- rock-salt TaC: rSCAN volume 11.1 Å³/atom [experiment: volume = 11.04 Å³/atom (diffraction)]